LDA predicts that ordered In0.125Ga0.75Al0.125N (F-43m) has a calculated maximum bandgap in the neighbourhood of the Fermi energy of 1.571 eV and a calculated highest occupied to lowest unoccupied eigenvalue gap of 1.571 eV.
DD-RSH-CAM predicts that Na1 P1 Zn1 (P6_3/mmc) has a calculated maximum bandgap in the neighbourhood of the Fermi energy of 2.115 eV and a calculated highest occupied to lowest unoccupied eigenvalue gap of 2.115 eV.
r2SCANh gives trirutile MgBi2O6 a calculated maximum bandgap in the neighbourhood of the Fermi energy of 0.842 eV and a calculated highest occupied to lowest unoccupied eigenvalue gap of 0.842 eV. When it is measured, the band gap is 1.8 eV (approximate, n-type conducting).
TM gives the point defect N(O) (site 6 of 8) in Al1 Ga3 O8 Si1 (Cm) (substitution level 1/16) (remark: doubtful) a calculated maximum bandgap in the neighbourhood of the Fermi energy of 1.769 eV.
GGA-PBEsol gives the point defect P(Zn) in sphalerite ZnSe (substitution level 1/16) a calculated maximum bandgap in the neighbourhood of the Fermi energy of 1.056 eV and a calculated highest occupied to lowest unoccupied eigenvalue gap of 0.000 eV. When undoped ZnSe (zincblende, F-43m) is measured, the band gap is 2.7 eV (298 K).
HSE gives the neutral point defect H(i) in Ca1 O6 Pd1 Se1 (P312) (calculated in a cell of 27 atoms) a calculated maximum bandgap in the neighbourhood of the Fermi energy of 2.354 eV, a calculated highest occupied to lowest unoccupied eigenvalue gap of 2.354 eV, a total magnetic moment per cell of 1 μ_B and a largest single-site spin moment (m_max) of 0.602 μ_B.
HSE gives a neutral Se vacancy (next to 1 Cd and 3 Hg) in Cd5HgS3Se3 (P3m1) (48-atom cell) a calculated maximum bandgap in the neighbourhood of the Fermi energy of 1.046 eV and a calculated highest occupied to lowest unoccupied eigenvalue gap of 1.046 eV.
HSE predicts that MgBeSn2As4 (I-4) has a calculated maximum bandgap in the neighbourhood of the Fermi energy of 1.262 eV and a calculated highest occupied to lowest unoccupied eigenvalue gap of 1.262 eV.
SCAN+rVV10 predicts that the point defect La(Zr) (next to 6 S) in ordered Hf0.6Zr0.4S1.2Se0.8 (P3m1) (substitution level 1/6) has a calculated maximum bandgap in the neighbourhood of the Fermi energy of 0.668 eV and a calculated highest occupied to lowest unoccupied eigenvalue gap of 0.000 eV.
LDA predicts that the point defect S(P) (site 2 of 3) in Cu4 P3 Se4 (P-1) (substitution level 1/12) has a calculated maximum bandgap in the neighbourhood of the Fermi energy of 0.384 eV and a calculated highest occupied to lowest unoccupied eigenvalue gap of 0.100 eV.
HSE predicts that Hg1 Pb1 Te4 Zn2 (Pmm2) has a calculated maximum bandgap in the neighbourhood of the Fermi energy of 1.181 eV and a calculated highest occupied to lowest unoccupied eigenvalue gap of 1.181 eV.
vdW-DF-cx gives Ca1 O3 Sn1 (R-3) a calculated maximum bandgap in the neighbourhood of the Fermi energy of 3.243 eV and a calculated highest occupied to lowest unoccupied eigenvalue gap of 3.243 eV. When Ca1 O3 Sn1 (R-3) is measured, the band gap is 4.4 eV (powder, optical absorption).